Simulation summary

Crystal & Space group & System & Theory & Remark & Effective mass of electrons [m_e] & lab value \\
\hline
NaCl-type BaTe & - & -2% (110) biaxial strain & PBE+D3(BJ) & doubtful & 0.28 & - \\
Na$_{2}$HgO$_{2}$ & I4/mmm, no. 139 & -4.5% (001) biaxial strain & PBE+D3 & - & 0.51 & - \\
wurtzite ZnS & P63mc & +3% biaxial strain in the (0001) plane & GLLB-SC & - & 0.20 & unstrained ZnS (P63mc): electron mass = 0.28 m_e (experimental value quoted from Madelung's 1992 compilation) \\
rhombohedral Sr₂AsBr & R3̄m & - & WC & - & 0.21 & - \\
YPS$_{4}$ & I$\bar{4}$, no. 82 & - & optB88-vdW & - & 1.55 & - \\
GaAl$_{3}$As$_{4}$ & P3m1, no. 156 & - & mBJ & - & 0.16 & - \\
calcite CaCO$_{3}$ & R$\bar{3}$c, no. 167 & +1.5% [0001] uniaxial strain & PBEsol & doubtful & 1.81 & - \\
ScInN$_{2}$ & R3m, no. 160 & - & LDA & - & 0.21 & - \\